Calculations on the (100) surface of HfIrGe [Pnma] (12.9 Å film) with HSEsol yield a theoretical band gap of 0.00 eV. In the lab, bulk HfIrGe (Pnma) shows a band gap of 0 eV (a metal, no gap). With HSE06, we obtain for the (100) surface of CsHg₂InSe₄ [I222, No. 23] (13.7 Å film) a theoretical band gap of 2.63 eV. Calculations on the (110) surface of Bi₂Pd [Fm3̄m, No. 225] (11.9 Å film) with HSE06 yield a theoretical band gap of 0.00 eV. Experiment gives bulk Bi2Pd (phase not stated) a band gap of 0 eV (a metal, no gap). Calculations on the (111) surface of La₆CSb₂ [Fm3̄m, No. 225] (11.5 Å film) with r²SCAN yield a theoretical band gap of 0.00 eV. With r2SCAN-L, we obtain for Ta₃GaN [Cmcm, No. 63] a theoretical band gap of 0.00 eV. With HSE06, we obtain for a (100)-oriented film of Ba₂OHI (about 12 Å thick (on the ordered crystal's own axes)) a theoretical band gap of 3.98 eV. With HSE06, we obtain for the (10-10) surface of Ti3Cu4Ge2 [P-62m] (21.2 Å film) a theoretical band gap of 0.00 eV. Calculations on TiNiPt₂Al₂ [Pm, No. 6] with r²SCAN yield a theoretical band gap of 0.00 eV. Calculations on In₂Ag₂Au₂BiSb [Amm2, No. 38] with HSE06 yield a theoretical band gap of 0.00 eV. With r²SCAN, we obtain for the (110) surface of Pd₈Au₂Te [C2/m, No. 12] (11.6 Å film) a theoretical band gap of 0.00 eV. Calculations on the (112̄0) surface of CsCrSe₂ [R3̄m, No. 166] (5.8 Å film) with PBEsol+DMFT yield a theoretical band gap of 0.00 eV. With HSE06, we obtain for the (010) surface of Mg₂GeSiN₄ [Pmn2₁, No. 31] (11.4 Å film) a theoretical band gap of 3.18 eV.